DFT results

FeCoSi in No. 62, at p = 5 GPa; HISS; calculated bandgap 0.00 eV
Hf3TiSe8, sheet; GW (G0W0 from r2SCAN); calculated bandgap 1.56 eV
C5H9NO6S in P-1, +1.5% uniaxial strain along [001]; DD-r2SCANH; calculated bandgap 6.87 eV
Ni4Co2AuIn3 in No. 6, +0.75% equibiaxial strain in (001); HSE06; calculated bandgap 0.00 eV
ordered Zn0.75Hg0.25Se in No. 42, Aem2 site ordering; HSE06; calculated bandgap 1.61 eV
C8H26Al2N4 in No. 2, +2% biaxial strain in (001), no Poisson relaxation; rVV10; calculated bandgap 3.47 eV
Na3AuTe2 in No. 214; r2SCAN; calculated bandgap 2.58 eV
ScV2Al4 in No. 139, at p = 8 GPa; PBEsol; calculated bandgap 0.00 eV
NOClF4 in I4cm, at 0.5 GPa; HSE06+D3; calculated bandgap 3.70 eV
Ta3MoW2C3 in No. 156; SCAN; calculated bandgap 0.00 eV
PdCoIn4 in No. 123; HSE06; calculated bandgap 0.00 eV
CaTiF5 in C2/c; vdW-DF2; calculated bandgap 0.47 eV
MnNi2Mg3 in P4/mmm; HSE06 (remark: not the ground state; doubtful: it relaxed to a cell whose proportions differ from the given one's by over 8%); calculated bandgap 0.00 eV
RuCo3Ni2 in Amm2; HSE06; calculated bandgap 0.00 eV
Ca2Cu6P5 in No. 139, -2.4% equibiaxial strain in (001); r2SCAN; calculated bandgap 0.00 eV; vs measured: unstrained Ca2Cu6P5 (I4/mmm): band gap = 0 eV (a metal, no gap)
F (elemental fluorine) in No. 166, at p = 4 GPa; DD-RSH-CAM; calculated bandgap 12.38 eV
HfSnPt2S8 in No. 10, +2% biaxial strain in (001), no Poisson relaxation; r2SCAN; calculated bandgap 0.00 eV
BaLi2Si in No. 194; HSE06; calculated bandgap 0.00 eV
chalcopyrite lithium selenogallate, at the lattice parameters of LiAlSe2; HSE06; calculated bandgap 3.23 eV; vs measured: unstrained LiGaSe2 (I-42d): band gap = 3.4 eV (powder, optical band gap)
Ni3InSnS2 in No. 166, +1.5% equibiaxial strain in (0001); HSE06; calculated bandgap 0.00 eV
Bi2TeO6 in No. 64, at p = 9 GPa; HSE06; calculated bandgap 3.02 eV
cubic antiperovskite Ca3GeO in Pm-3m, +2% biaxial strain in the (001) plane; HSE12s; calculated bandgap 0.33 eV; vs measured: Ca3GeO (Imma): optical gap = 0.8 eV (from a Tauc plot for a direct gap, at room temperature, by diffuse reflectance, on a pressed powder)
C14H12F4At2N2 in P21/c; rVV10; calculated bandgap 2.76 eV
In2Se (diindium selenide) in No. 12, at the lattice parameters of In2Te; r2SCAN-L; calculated bandgap 0.00 eV
C8H6N2O2Te4 in No. 2, at p = 2 GPa; rVV10; calculated bandgap 0.00 eV
Zr2SiC in P63/mmc, +1% biaxial strain in the (0001) plane; PBEsol; calculated bandgap 0.00 eV
TiMo3W2PtCu in No. 6; HSE06; calculated bandgap 0.00 eV
Si4CN3 in No. 65; PBEsol; calculated bandgap 0.00 eV
VPd4Au3 in No. 69, -1% equibiaxial strain in (001); PBEsol+DMFT; calculated bandgap 0.00 eV
SnTiS2Se2 in No. 2, at the lattice parameters of SnSiS2Se2; rev-vdW-DF2; calculated bandgap 0.00 eV
Cr2MoVN4 in No. 187, P-6m2 ordering, 9% unlike pairs; PBEsol; calculated bandgap 0.00 eV
ordered Mg0.5Cd0.5S0.5Se0.5 in No. 160, uniaxially strained by -1.5% along [0001]; DD-r2SCANH; calculated bandgap 2.94 eV